DFT results

formula & space group & case & lab value & theory & atomic volume [Å³ per atom] \\
\hline
NbRu3 & P63/mmc & - & - & optB88-vdW & 14.8 \\
Fr2KAsH2F4 & I4/mmm & - & - & DFT-PBEsol & 19.7 \\
ordered Sc$_3$Al$_{0.5}$Ga$_{0.5}$Si$_2$ & C2/m & (001)-plane biaxial strain: +0.8% & - & DFT-PBEsol & 18.5 \\
ordered HgSe$_{0.25}$Te$_{0.75}$ & I-42m & - & - & DFT-PBEsol & 33.0 \\
ordered Sn$_{0.3}$Si$_{0.7}$ & I-4m2 & 1 GPa & - & HISS & 23.4 \\
La3 N1 O1 S2 & C2/m & - & - & DFT-r2SCAN & 23.1 \\
Ga3AlPAs3 & P3m1 & - & - & optB88-vdW & 23.2 \\
Cd1 Pb3 Se2 Te2 & R3m & - & - & GFN1-xTB (tight binding) & 27.6 \\
Cd3HgTe4 & R3m & +2.25% uniaxial strain along [1-100] & - & DFT-r2SCAN & 35.6 \\
ordered Ba$_{0.5}$Ca$_{1.5}$La & P4/mmm & - & - & DFT-PBEsol & 41.3 \\
ZnAl2Se4 & P-42m & - & ZnAl2Se4 (I-4): volume = 23.58 Å³/atom (diffraction) & PBEsol+U & 23.4 \\
ordered Hg$_{0.2}$Zn$_{0.8}$S$_{0.2}$Te$_{0.8}$ & I-4 & - & - & Stillinger-Weber (force field) & 27.5 \\
Mg5ZnSe & P4/mmm & - & - & DFT-PBEsol & 21.7 \\
O3 Pb1 Si1 & Pm-3m & - & O3 Pb1 Si1 (P2/c): volume = 14.79 Å³/atom (diffraction) & MACE-MPA-0 (machine-learned potential) & 10.7 \\
Mg3NSb & Pm-3m & - & - & LAK & 16.4 \\
As3 B4 In2 N3 & P3m1 & - & - & DFT-r2SCAN & 12.5 \\
Si1 Zr2 & P6$_3$/mmc & - & Si1 Zr2 (I4/mcm): volume = 19.39 Å³/atom (diffraction) & vdW-DF3-opt2 & 18.8 \\
B2 CoAl & - & (111)-plane biaxial strain: +2% & - & EAM (force field) & 13.4 \\
GaAl4P2As3 & I-4m2 & - & - & DFT-r2SCAN & 21.9 \\
C1 Hf3 N3 Ru1 & Pm-3m & - & - & SG4 & 11.2 \\
GaAlAsSb & Pmm2 & -1.6% biaxial strain in the (001) plane & - & DFT (LDA) & 24.7 \\
Au1 Sb1 Sr2 & Fm-3m & - & - & DFT-r2SCAN & 30.7 \\
ordered YIn$_{0.5}$Ga$_{0.5}$N$_2$ & Amm2 & - & - & DFT (LDA) & 15.1 \\
Nb1 O4 Y1 & I4$_1$/amd & - & Nb1 O4 Y1 (C2/c): volume = 12.22 Å³/atom (diffraction) & DFT (LDA) & 14.0 \\